Computed values

monoclinic Al₂Ga₂SSe₅ in Cm by rev-vdW-DF2 -> density 4.619 g/cm³, mean distance to the nearest neighbour 2.419 Å, lattice constant a 19.68 Å, lattice constant b 3.677 Å, lattice constant c 6.525 Å, β of the conventional cell 109.1 °
tetragonal Ca₂NiLi₃Ga₄ in P4̄m2 by DFT-HSE06 (remark: doubtful: it includes the strain energy of another functional's geometry) -> formation energy -0.3 eV per atom
tetragonal LaBi₂O₄Cl in P4/mmm, +1% biaxial strain parallel to (001), zero out-of-plane strain by HISS -> electron effective mass 0.31 electron masses
hexagonal WTa₂S₄Se₂ in P6̄m2 by r²SCAN+D3(BJ) -> formation energy -1.0 eV per atom
CoPt2In3 in P-3m1 by DFT-HSE06 (remark: doubtful: it includes the strain energy of another functional's geometry) -> formation energy -0.5 eV per atom
Cu9In2Ge in P4/mmm, +2% biaxial strain in the (110) plane, other dimensions held by BEEF-vdW -> density of states within about 0.4 eV of the Fermi level 0.338 states/eV per atom, energy relative to the unstrained cell 7.414 meV/atom, mean in-plane stress, positive in tension 4.099 GPa
orthorhombic PbSnS₂ in Amm2, biaxially strained by +1% in the (001) plane by rVV10 -> electron effective mass 0.15 electron masses
monoclinic C₆H₂Cl₂O₄ in P2₁/c by r²SCAN+D3(BJ) -> lattice constant a 7.547 Å, lattice constant b 5.478 Å, lattice constant c 9.931 Å, density 2.042 g/cm³, mean distance to the nearest neighbour 1.259 Å, β of the conventional cell 124.1 °; vs experiment: a = 7.534 Å (single crystal, 100 K, single-crystal X-ray diffraction, on the paper's own axes)
beta-KrF2 in P42/mnm, at 8 GPa by r²SCAN+D3(BJ) -> lowest optical phonon at the zone centre (negative if imaginary) -49.33 cm⁻¹
tetragonal Ag₂ZnSnS₄ in I4̄2m, at p = 6 GPa by DFT-HSE06 -> calculated smallest direct gap 1.563 eV
trigonal RbPtO₆I in P3̄1c by SevenNet-0 (machine-learned potential) -> bulk modulus 46 GPa
Ca2IrGaO6 in C2/m, +1.5% biaxial strain in the (010) plane, other dimensions held by DFT-r2SCAN -> magnetic moment 0.2 μB per atom
monoclinic C₂H₅N₇O₄ in P2₁/c, at p = 0.5 GPa by HSE06+D3(BJ) -> volume 9 Å³ per atom; vs experiment: C2H5N7O4 (P21/c) at ambient pressure: volume 9.37 Å³/atom (153 K, diffraction)
CsRbPdSe2 in C2/m, C2/m order with 43% unlike pairs by PET-OMat-S (machine-learned potential) -> volume 32 Å³ per atom
NiCo2HfO6 in R3, +1.6% biaxial strain in the (0001) plane by HISS -> calculated band gap 3.6 eV
trigonal SnZnTe₂ in P3m1 by PBEsol+D3(BJ) -> volume 30 Å³ per atom
C4H7BrINTe2 in Cc by PET-OMat-S (machine-learned potential) -> volume 18 Å³ per atom
cubic NiZn₇ in Fm3̄m by PBEsol+DMFT -> calculated band gap 0.0 eV
VCoGe2 in P4/nmm by vdW-DF2 -> density of states within about 0.2 eV of the Fermi level 0.932 states/eV per atom
rhombohedral Al₆Si₅ in R3̄c, uniaxial strain ε = +1% along [0001] by DFT-PBEsol -> electron effective mass 0.25 electron masses
monoclinic CsCrAs₂S₇ in C2, at the lattice parameters of CsCrP₂S₇ by DFT-PBEsol -> magnetic moment 0.3 μB per atom
tetragonal LaAu₂ZnIn in P4/nmm by MACE-MPA-0 (machine-learned potential) (remark: doubtful: it relaxed to a cell whose proportions differ from the given one's by over 8%; without LO-TO splitting) -> highest zone-center phonon 174 cm⁻¹
tetragonal ordered Nb₀.₇₅Ta₀.₂₅Mo in P4/mmm by MACE-MPA-0 (machine-learned potential) -> formation energy -0.1 eV per atom
hexagonal ZnNi₅ in P6̄2m by MS-B86bl (remark: doubtful: it includes the strain energy of another functional's geometry) -> energy relative to the Cmmm structure 37.31 meV/atom